- InGaAs2 (space group Cm), -0.75% biaxial strain in the (001) plane: r2SCAN volume per atom 25.3 Å³/atom
- trigonal Sr2CN2F2 (space group P-3m1, trigonal), +1% uniaxial strain along [1-100]: PBEsol minimum optical phonon frequency ω_min at the Γ point (imaginary modes negative) 70.15 cm-1
- rhombohedral ZnCd5SSe5 (space group R3, rhombohedral), +0.5% biaxial strain in the (0001) plane: HSE06 a 7.423 Å, lattice parameter c 20.76 Å, calculated density 5.302 g/cm3, average nearest-neighbor distance ⟨d_NN⟩ 2.540 Å, shortest Cd nearest-neighbour distance 2.543 Å, longest Cd bond length in the first coordination shell 2.673 Å
- orthorhombic In5As3SO2 (space group Pmm2, orthorhombic): PET-OMat-S (machine-learned potential) minimum optical phonon frequency ω_min at the Γ point (imaginary modes negative) 21.10 cm-1
- orthorhombic vanadium molybdenum sulfide (VMoS4) (space group Amm2, orthorhombic): optB88-vdW average DOS within approximately ±0.2 eV of the Fermi level 0.548 states/eV per atom
- monoclinic Ba-Sr-Cu-Ga compound BaSr2Cu6Ga3 (space group C2/m, monoclinic): r2SCAN highest phonon frequency at q = 0 for the cell used in the calculation 226.5 cm-1, mixing energy relative to BaCu2Ga and SrCu2Ga in the R-3m structure 3.631 meV atom⁻¹
- CaWO4 (space group I41/a): r2SCAN static ε_r 10.3; vs measured: static permittivity 10.7 (powder, microwave permittivity measurement)
- tetragonal cadmium diarsenide (space group I4122, tetragonal), +1.6% uniaxial strain along [001]: LDA energy relative to the unstrained structure 1.173 meV atom⁻¹, uniaxial stress (tension positive) 1.016 GPa
- orthorhombic Mo-Rh compound MoRh2 (space group Immm, orthorhombic): PBEsol volume per atom 14.0 Å³/atom
- LaCoC2 (space group Amm2): vdW-DF2 average DOS within approximately ±0.2 eV of the Fermi level 0.388 states/eV per atom, ⟨v_F⟩ 1.987 10⁵ m/s, intraband plasma frequency ω_p (isotropic average) 1.764 eV, bulk resistivity × MFP, directional mean 35.29 10⁻¹⁶ Ω m²
- orthorhombic MgCs2BrClI2 (space group Immm, orthorhombic): PET-MAD-S 1.6+D3(BJ) (machine-learned potential) arithmetic mean of the Voigt and Reuss shear moduli 6.96 GPa, isotropic Young's modulus in the Voigt–Reuss–Hill (VRH) scheme 18.49 GPa, VRH Poisson's ratio 0.327, polycrystalline longitudinal elastic wave velocity v_l 2.560 km s⁻¹, polycrystalline shear wave velocity 1.297 km s⁻¹, Debye temperature Θ_D from the average sound velocity 129.0 K
- tetragonal Mo2LaSi2C (space group P4/mmm, tetragonal): HSE12s (remark: without LO-TO splitting) highest Γ-point phonon frequency 529 cm-1
- orthorhombic potassium sodium cadmium hydride (KNa2CdH5) (space group Immm, orthorhombic), on the lattice of KNa2MgH5: r2SCAN average nearest-neighbor distance ⟨d_NN⟩ 2.160 Å, average nearest-neighbor distance at the 6-coordinate Cd site 2.005 Å
- trigonal gallium aluminum nitride (GaAl2N3) (space group P3m1, trigonal): HSE06+BSE real part of the complex refractive index at 589 nm with excitonic effects 2.293; vs measured: GaAl2N3 (alloy, P63mc): refractive index 2.211 (film, along c, prism coupling at 632.8 nm)
- trigonal Ca3STe2 (space group P-3m1, trigonal): PBEsol volume per atom 28.0 Å³/atom
- rhombohedral gallium boride (GaB) (space group R3m, rhombohedral): r2SCAN calculated density 5.548 g/cm3, average nearest-neighbor distance ⟨d_NN⟩ 2.014 Å, a 3.086 Å, lattice parameter c 17.53 Å, mean radius of the first coordination shell around the gallium site 2.332 Å
- triclinic In2MgSeSTe2 (space group P1, triclinic): PBEsol CBM effective mass 0.15 m₀
- tetragonal V-Cr-Mn compound V4CrMn (space group P4/mmm, tetragonal): HSEsol calculated energy gap 0.00 eV
- tetragonal Ta-Cr compound TaCr7 (space group I4/mmm, tetragonal): r2SCAN average DOS within approximately ±0.2 eV of the Fermi level 0.563 states/eV per atom
- hexagonal dihafnium sulfide (space group P63/mmc, hexagonal), -0.75% biaxial strain in the (0001) plane: r2SCAN volume per atom 19.2 Å³/atom
- trigonal InSiCN (space group P3m1, trigonal): HSE06 (remark: doubtful: it includes the strain energy of another functional's geometry) ΔH_f -0.09 eV atom⁻¹
- Pt3Ge (space group I4/mcm): SevenNet-0 (machine-learned potential) volume per atom 15.7 Å³/atom
- SrCoRuGe2 (space group I-4m2): HSE06 stiffness matrix element C33 93.44 GPa, stiffness matrix element C44 58.61 GPa, VRH Poisson's ratio 0.189, polycrystalline longitudinal elastic wave velocity v_l 4.790 km s⁻¹, polycrystalline shear wave velocity 2.967 km s⁻¹, Debye temperature Θ_D from the average sound velocity 369.3 K
- BaBe2P2 (space group I4/mmm): MACE-MPA-0 (machine-learned potential) (remark: without LO-TO splitting) highest Γ-point phonon frequency 565 cm-1